Ge2SSe3 (C2), -1% biaxial strain in the (100) plane; revPBE; calculated energy band gap 1.9 eV
InGaAlSb3 (P3m1); rSCAN; calculated energy band gap 0.2 eV
Au3CuSn4 (C2/m), +2% biaxial strain in the (001) plane, other dimensions held; optB88-vdW; calculated energy band gap 0.0 eV
MoVC2 (Pmma), +1.5% biaxial strain in the (010) plane; WC; calculated energy band gap 0.0 eV
VTa3Si4 (Pmmm); PBEsol; calculated energy band gap 0.0 eV
ReMoS2Se2 (P-6m2); LDA; calculated energy band gap 0.0 eV
Ru4GeSi3 (R3); r2SCAN; calculated energy band gap 0.2 eV
K2GeSnBr6 (P4/m), at 4 GPa; LDA; calculated energy band gap 0.0 eV
Sr2ZrTiO6 (Amm2), at 2 GPa; PW91; calculated energy band gap 2.7 eV
MoHfS4 (P-6m2); rVV10; calculated energy band gap 0.0 eV
In3GaSb4 (R3m), +1.5% uniaxial strain along [0001]; optB88-vdW; calculated energy band gap 0.0 eV
Pb3Se2Te (C2/c), -2.4% biaxial strain in the (100) plane, other dimensions held; PBE; calculated energy band gap 0.3 eV
RuVO4 (Cmmm), -1% biaxial strain in the (001) plane; PBEsol+U; calculated energy band gap 0.0 eV
sodium manganese dioxide (P-1), -2.4% biaxial strain in the (001) plane; PBEsol; calculated energy band gap 1.2 eV
lanthanum niobate (P-4m2); r²SCAN+D3(BJ)-ATM; calculated energy band gap 1.7 eV; vs lab value: LaNbO4 (monoclinic fergusonite, C2/c): band gap 4.35 eV (powder, UV-vis diffuse reflectance)
CaSm (R-3m); PBEsol; calculated energy band gap 0.0 eV
rock-salt GeSe (Fm-3m); HSE06; calculated energy band gap 0.2 eV; vs lab value: GeSe (orthorhombic, Pnma): band gap 1.14 eV (single crystal)
MgHgF4 (Cmmm), -1.6% biaxial strain in the (100) plane; WC; calculated energy band gap 2.1 eV
NbPI (P-6m2), +0.5% biaxial strain in the (0001) plane; r²SCAN+rVV10; calculated energy band gap 0.0 eV
HZO (P21), +2.4% biaxial strain in the (001) plane, other dimensions held; HSE06@PBE; calculated energy band gap 5.9 eV
P2OTe2 (P4/nmm); LDA; calculated energy band gap 0.0 eV
beta-indium monoselenide; PBEsol+D3(BJ); calculated energy band gap 0.4 eV; vs lab value: band gap 1.27 eV (300 K, optical absorption)
GeSi3 (P21/m); HSE03; calculated energy band gap 0.7 eV
Sn5Pb3O8 (P4mm); rVV10 (remark: doubtful: the gap is so narrow that the bands may be crossed or inverted); calculated energy band gap 0.1 eV